DFT results

Calculations on monoclinic Sr₂Pd₂In in C2/c with DFT-PBEsol yield a cell volume per atom of 25 Å3/atom. As measured, Sr2Pd2In (C2/c) has a volume of 25.54 Å³/atom (diffraction).
With MACE-MPA-0 (machine-learned potential), we obtain for hexagonal Na₂Hg₂CS in P6̄m2 (remark: doubtful: it relaxed to a cell whose proportions differ from the given one's by over 8%; without LO-TO splitting) an ω_max(Γ) of 213 cm⁻¹.
Calculations on B2 RuAl in Pm-3m with DFT-PBEsol yield a second-order elastic constant C44 of 136.9 GPa, a polycrystalline Poisson's ratio ν (Hill average) of 0.277, a polycrystalline longitudinal elastic wave velocity v_l of 6.819 km/s, a polycrystalline transverse sound velocity of 3.789 km/s and an elastic Debye temperature θ_D of 531.7 K. Experimentally, it has a Poisson's ratio of 0.28 (polycrystal, experimental column of Table 8).
With DFT-PBEsol, we obtain for CoSe in P63/mmc (at 3 GPa) an a of 3.529 Å, a cell length c of 5.074 Å, a crystallographic density D_x of 8.370 g cm⁻³, an average distance from each atom to its closest neighbor of 2.400 Å, a d_min(Se–first shell) of 2.400 Å and a maximum first-shell bond length around selenium of 2.400 Å. Measurements on CoSe (NiAs type, P63/mmc) at ambient pressure find a density of 7.65 g/cm³. Measurements on CoSe (freboldite, P63/mmc) at ambient pressure find a = 3.61, c = 5.28 Å.
Calculations on Mn2SbPb in P-6m2 (+2% biaxial strain in the (0001) plane, other dimensions held) with DFT-PBEsol yield a near-Fermi-level density of states (DOS, window half-width ≈ 0.2 eV) of 0.509 states/eV per atom, an average electron speed at the Fermi level of 5.185 10⁵ m/s, a spin polarisation in the vicinity of the Fermi level of -7.73 % and a maximum site-projected spin moment of 3.587 Bohr magnetons.
With r2SCAN+D3(BJ), we obtain for monoclinic NbWS₄ in Cm (uniaxially strained by -1.5% along [010]) a near-Fermi-level density of states (DOS, window half-width ≈ 0.2 eV) of 0.423 states/eV per atom, an elastic strain energy of 2.921 meV/atom and a uniaxial stress (tension positive) of -3.298 GPa.
Calculations on rhombohedral MgGeN₂ in R3m ((0001) in-plane biaxial strain of +1.6%) with WC (remark: doubtful: the gap is so narrow that the bands may be crossed or inverted) yield a calculated lowest direct bandgap of 0.050 eV. As measured, MgGeN2 (Pna21) has a band gap of 4.28 eV (film, optical transmittance).
Calculations on BiFe2AlO6 in R3 (-1.5% biaxial strain in the (0001) plane) with DFT-PBE yield a net spin moment of 0.0 μB/atom.